Simulation summary

When SnCuSi₂O₆ (C2/c, monoclinic) is calculated with DFT-PBEsol, the max. atomic spin moment m_s is 0.606 Bohr magnetons. We ran DFT-r2SCAN on Li₃Co₄SbO₈ (C2/m, monoclinic) and found that its max. atomic spin moment m_s is 2.650 Bohr magnetons. When alpha-TeVO₄ is calculated with DFT-PBE, the max. atomic spin moment m_s is 0.996 Bohr magnetons. We ran r²SCAN+rVV10 on the manganese zirconium oxide MnZrO₃ (R3̄, rhombohedral) (on the lattice of MnTiO3) and found that its max. atomic spin moment m_s is 4.407 Bohr magnetons. When the barium nickel copper phosphide BaNiCu₉P₄ (C2/m, monoclinic) is calculated with DFT-PBE, the max. atomic spin moment m_s is 0.000 Bohr magnetons. We ran PBE+U on double perovskite Ba₂CoReO₆ and found that its max. atomic spin moment m_s is 2.313 Bohr magnetons. When the lead nickel chloride PbNiCl₄ (C2/m, monoclinic) is calculated with DFT-PBE, the max. atomic spin moment m_s is 1.476 Bohr magnetons. When NiWO4 (P2/c) (+0.75% biaxial strain in the (001) plane) is calculated with mBJ, the max. atomic spin moment m_s is 1.802 Bohr magnetons. When unstrained NiWO4 (P2/c) is measured, the ordered moment is 2.25 μB (single crystal, for Ni, single-crystal neutron diffraction). We ran DFT-PBE on the rhodium cobalt zinc carbide Rh₅Co₂Zn₅C₃ (Pmma, orthorhombic) and found that its max. atomic spin moment m_s is 0.000 Bohr magnetons. When perovskite KNiF₃ (+2.4% uniaxial strain along [110], other dimensions held) is calculated with mBJ, the max. atomic spin moment m_s is 1.858 Bohr magnetons. In experiments on unstrained KNiF3 (cubic, Pm-3m), the ordered moment is 2.2 μB (for Ni, 4.2 K). When the gadolinium nickel silicide GdNi₃Si₂ (Imma, orthorhombic) is calculated with PBE+U, the max. atomic spin moment m_s is 6.950 Bohr magnetons. When Mg4Co7As6 (Im-3m) is calculated with DFT-PBE, the max. atomic spin moment m_s is 0.000 Bohr magnetons. We ran PBE+U on Sr₃MnO₄F (Cc, monoclinic) and found that its max. atomic spin moment m_s is 3.710 Bohr magnetons. When the lithium vanadium fluoride LiVF₄ (I4₁md, tetragonal) (+3.6% biaxial strain in the (100) plane) is calculated with DFT-PBE, the max. atomic spin moment m_s is 1.908 Bohr magnetons. We ran PBE+U on the cadmium vanadium oxide Cd₂V₃O₈ (C2/m, monoclinic) and found that its max. atomic spin moment m_s is 1.040 Bohr magnetons. When the calcium silver chromium fluoride CaAg₂CrF₇ (Ima2, orthorhombic) is calculated with PBE+U, the max. atomic spin moment m_s is 2.920 Bohr magnetons. We ran DFT-PBEsol on colquiriite-type LiCaCrF₆ (spins ferromagnetic) and found that its max. atomic spin moment m_s is 2.796 Bohr magnetons. We ran DFT-PBE on the tungsten iron boride W₂FeB₂ (P4/mbm, tetragonal) and found that its max. atomic spin moment m_s is 1.610 Bohr magnetons. When the lead nickel tungsten oxide Pb₂NiWO₆ (Fm3̄m, cubic) is calculated with DFT-HSE06, the max. atomic spin moment m_s is 1.745 Bohr magnetons. When beta-MnO₂ (P4₂/mnm, tetragonal) (-0.5% biaxial strain in the (001) plane) is calculated with DFT-HSE06, the max. atomic spin moment m_s is 2.516 Bohr magnetons. When unstrained MnO2 (rutile, P42/mnm) is measured, the ordered moment is 2.34 μB (for Mn, neutron scattering). We ran DFT-PBE on calcite-type NiCO₃ (remark: not the ground state) and found that its max. atomic spin moment m_s is 1.610 Bohr magnetons. As measured, it has an ordered moment of 1.9 μB (for Ni, at 4.5 K, by neutron diffraction, on a powder). When AsVO₄ (Cmcm, orthorhombic) is calculated with WC, the max. atomic spin moment m_s is 1.451 Bohr magnetons. When the sodium ruthenium iridium oxide Na₄RuIrO₆ (C2, monoclinic) (+1% uniaxial strain along [100]) is calculated with DFT-PBE, the max. atomic spin moment m_s is 1.584 Bohr magnetons. We ran DFT-r2SCAN on SrV₂GeO₆ (Cc, monoclinic) and found that its max. atomic spin moment m_s is 2.000 Bohr magnetons.